Calculated properties

We ran r2SCAN meta-GGA on Al2S3 (I41md) (on the lattice of Al2Se3) and found that its second-order elastic constant C33 is 45.88 GPa, its second-order elastic constant C44 is 20.13 GPa, its polycrystalline Poisson's ratio ν (Hill average) is 0.142, its polycrystalline longitudinal elastic wave velocity vl is 5.242 km/s, its transverse sound velocity vt of the polycrystalline aggregate is 3.386 km/s and its Debye temperature derived from elastic moduli is 365.3 K.
When LaMnPtGe2 (I-4m2) (-3% biaxial strain in the (001) plane) is calculated with r2SCAN meta-GGA, the magnetic moment per atom is 0.00 μ_B/atom.
We ran MACE-MPA-0 (machine-learned potential) on MnCo2Al (Fm-3m) (+1.6% biaxial strain in the (110) plane, other dimensions held) and found that its energy relative to the unstrained structure is 7.840 meV per atom and its mean in-plane normal stress in the tension-positive convention is 6.421 GPa.
We ran r2SCAN meta-GGA on Ag2Te2S (C2/m) and found that its a-axis length is 17.36 Å, its unit cell dimension b is 4.324 Å, its unit-cell parameter c is 7.279 Å, its volumetric mass density is 6.115 g/cm^3, its avg. NN distance rNN is 2.561 Å and its lattice parameter β (conventional cell) is 90.92 degrees.
When CuAg3Au3In3 (P3m1) is calculated with PET-OMat-S (machine-learned potential), the E_form is -0.07 eV atom⁻¹.
We ran DFT (PBEsol) on Cd4ZnS5 (I-4m2) and found that its mean atomic volume is 23.6 Å3/atom.
When Ta8Mg (I4/mmm) is calculated with PET-OMAD-S (machine-learned potential), the mean atomic volume is 17.8 Å3/atom.
When TaWC2 (Imm2) is calculated with r2SCAN meta-GGA, the Debye temperature derived from elastic moduli is 560.6 K.
We ran r2SCAN meta-GGA on ZnAs2 (Pa-3) (remark: doubtful) and found that its E − E(P-3m1) is -7.70 meV per atom.
When CTe2 (Pbcn) (external pressure of 1.5 GPa) is calculated with rVV10 (remark: without LO-TO splitting), the highest Γ-point phonon frequency is 1052 cm⁻¹.
We ran PET-OMat-S (machine-learned potential) on TaTiMoPd (P4mm) and found that its K0 is 182 GPa.
We ran PBEsol+DMFT on Hf2NbSe3Te3 (P3m1) and found that its maximum long-time d-shell magnetic moment in the paramagnetic phase is 0.294 μ_B, its maximum instantaneous local moment of a d shell is 1.766 μ_B and its quasiparticle mass renormalisation is 1.151.
Experimentally, unstrained Tl3AsS3 (R3m) has a volume of 26.41 Å³/atom (diffraction). We ran LAK on Tl3AsS3 (R3m) ((0001)-plane biaxial strain: -0.8%) and found that its mean atomic volume is 30.0 Å3/atom.
When ScAlSi2 (P-3m1) is calculated with PET-OMat-S (machine-learned potential) (remark: without LO-TO splitting), the highest Γ-point phonon frequency is 399 cm⁻¹.
When Cd3Hg2SSe4 (R3m) is calculated with Stillinger-Weber (force field), the lowest zone-center optical phonon frequency (negative if imaginary) is 33.77 cm⁻¹.
We ran HSE06 hybrid DFT on NiSbO2 (C222_1) (spin polarization neglected) and found that its calculated bandgap is 0.00 eV.